Computed values

When LaZn5 (P6/mmm) is measured, the formation enthalpy is -188 kJ/mol (give or take 0.039, at 298 K, by solution calorimetry in tin). According to DFT-r2SCAN, LaZn5 (P6/mmm) has a formation enthalpy of -0.3 eV per atom.

According to DFT-r2SCAN, Sc11Se12 (Cmmm) has a modulus of elasticity in shear of 47 GPa and an elastic modulus (E) of 117 GPa.

At the r²SCAN, for the best-conducting or the mean polarisation level, RuHoSi (Pnma) (remark: above a zero of ε1 at 1.07 eV that is too damped to count) shows an energy of the lowest-lying plasmon mode for the most conducting or the mean polarization of 17.74 eV.

At the DFT-r2SCAN level, Co2YSi2 (I4/mmm) shows a V/N of 14 Å^3/atom.

As measured, AgInTe2 (I-42d) has a smallest direct gap of 1.12 eV (300 K, absorption). According to DFT-HSE06, chalcopyrite silver indium telluride has a calculated smallest direct gap of 0.98 eV.

At the DFT-r2SCAN level, the (121) surface of FeCo4 (I4/m) shows an E_vac − EF of 4.9 eV.

At the MPB, on r²SCAN with the gap of HSE06 level, AlYBa2Te5 (Cmc2_1) shows a min. wavelength for anomalous dispersion (negative β2) in a waveguide of 883 nm.

According to r²SCAN+rVV10, Er3TlTe2 (Immm) has a Λ at κ_cum/κL = 0.5 (r2SCAN phonon BTE, 300 K) of 37.3 nm and a 4-phonon to total scattering rate ratio for heat-carrying modes (phonon BTE, r2SCAN, 300 K) of 11.5 %.

At the DFT-r2SCAN level, Be4Co (I4/m) shows a modulus of elasticity in shear of 119 GPa and an elastic modulus (E) of 285 GPa.

According to DFT-r2SCAN, Ni6GeSb (P-6m2) has a modulus of elasticity in shear of 71 GPa and an elastic modulus (E) of 191 GPa.

At the r²SCAN+rVV10 level, In6PdSr (P4/mmm) shows a total magnetic moment per atom of 0.0 μ_B/atom.

According to DFT-r2SCAN, Cd3SeS2 (Cc) has a total magnetic moment per atom of 0.0 μ_B/atom.